Task: estimate the GGA-PBEsol result for the ordered InCl₀.₆I₀.₄(100) surface in C2/m (19.0-Å-thick slab).
Answer: calculated E_gap 1.33 eV

Q: What does PBEsol+SOC give for a free-standing 2D crystal of TiCl₃?
A: The calculated E_gap is 0.00 eV.

Q: What does HSE give for the Pd₂Au₃Sn₂(010) surface in C2/m (5.2-Å-thick slab)?
A: The calculated E_gap is 0.00 eV.

Q: What does WC give for the (010) surface of Ba2CaWO6 in C2/m (5.9 Å film)?
A: The calculated E_gap is 3.19 eV.
Experimentally, bulk Ba2CaWO6 (I4/m) has a band gap of 3.6 eV (powder, diffuse reflectance).

Q: What does HSE give for the ScInZnSe₃(001) surface in P2₁/m (9.7-Å-thick slab)?
A: The calculated E_gap is 2.01 eV.

Task: estimate the r²SCAN+rVV10 result for MoRh3Al2 in P4/mmm.
Answer: calculated E_gap 0.00 eV

Q: What does HSE give for the W₂MoGe₃Si₃(110) surface in I4mm (6.9-Å-thick slab)?
A: The calculated E_gap is 0.00 eV.

Task: estimate the mTASK result for LuScV₂O₈ in I4̄.
Answer: calculated E_gap 3.54 eV

Task: estimate the HSE result for a (010) film of Ag5Cu (about 8 Å thick ({11-20} on the underlying hexagonal axes), with Zn for the outermost Ag).
Answer: calculated E_gap 0.00 eV

Task: estimate the optPBE-vdW result for the (11-20) surface of AgMnSe2 in R3m (7.3 Å film) (remark: not the ground state).
Answer: calculated E_gap 0.00 eV

Q: What does HSE give for the Sr₂Ga₂Ge(001) surface in C2/m (10.5-Å-thick slab)?
A: The calculated E_gap is 0.00 eV.

Task: estimate the HSE result for InAl3N2P2 in P3m1.
Answer: calculated E_gap 0.00 eV

Task: estimate the HSEsol result for a (010)-cut slab of Cs₂Se (about 10 Å thick, with potassium in place of the outermost cesium).
Answer: calculated E_gap 2.55 eV

Q: What does HSE give for the Cu₅Zn₆(010) surface in Immm (9.4-Å-thick slab)?
A: The calculated E_gap is 0.00 eV.

Task: estimate the WC result for CoAg₂Al₂ in Fmmm.
Answer: calculated E_gap 0.00 eV

Q: What does HISS give for the (100) surface of LaIrRhAs2 in P4/nmm (8.6 Å film)?
A: The calculated E_gap is 0.00 eV.

Task: estimate the r²SCAN+SOC result for the CrB₂(112̄0) surface in R3̄m (5.8-Å-thick slab).
Answer: calculated E_gap 0.00 eV
When bulk CrB2 (P6/mmm) is measured, the band gap is 0 eV (a metal, no gap).

Q: What does HSE give for the delafossite AgAlO₂(101̄0) surface in R3̄m (6.7-Å-thick slab)?
A: The calculated E_gap is 0.00 eV.
When bulk AgAlO2 (3-layer polytype, R-3m) is measured, the band gap is 3.2 eV (powder, diffuse reflectance).

Task: estimate the HSEsol result for the KCl₃(001) surface in P1̄ (15.2-Å-thick slab).
Answer: calculated E_gap 3.70 eV

Q: What does HSE give for Zr₂TaSi₂ in P4/mbm?
A: The calculated E_gap is 0.00 eV.

Task: estimate the PBEsol+SOC result for the LiCe₂O₃H(100) surface in Immm (3.4-Å-thick slab).
Answer: calculated E_gap 0.00 eV

Q: What does HSE give for a free-standing 2D crystal of Ge₈S₃Se₃Te₂ in Cm (number of layers: 1)?
A: The calculated E_gap is 1.57 eV.

Task: estimate the GGA-PBEsol result for ZrAgZn₂ in Cmcm.
Answer: calculated E_gap 0.00 eV

Task: estimate the MS-PBEl result for RuIrO₄ in I4₁md.
Answer: calculated E_gap 0.00 eV

Task: estimate the r²SCAN result for MoCo₂Cu in I4/mmm.
Answer: calculated E_gap 0.00 eV

Task: estimate the TASK result for the CsVO₃(010) surface in Pbcm (18.2-Å-thick slab).
Answer: calculated E_gap 3.62 eV
In the lab, bulk CsVO3 (Pbcm) shows an optical gap of 3.37 eV (powder, indirect transition, Tauc plot).

Q: What does DFT-LDA give for the (010) surface of NbRu2NiAl2 in Amm2 (8.4 Å film)?
A: The calculated E_gap is 0.00 eV.

Task: estimate the HSE result for the La₂PdAl₆(101̄0) surface in P3̄m1 (5.2-Å-thick slab).
Answer: calculated E_gap 0.00 eV

Task: estimate the TASK result for the In₂Al₃P₄Sb(112̄0) surface in R3m (4.1-Å-thick slab).
Answer: calculated E_gap 2.87 eV

Q: What does DFT-LDA give for CuAgAl₂S₃Te in P1?
A: The calculated E_gap is 1.28 eV.

Q: What does HSE give for the BaNiSi(001) surface in Cmce (15.0-Å-thick slab)?
A: The calculated E_gap is 0.00 eV.

Task: estimate the TASK result for the (001) surface of Tl2HgBr4 in C2/m (7.7 Å film).
Answer: calculated E_gap 3.45 eV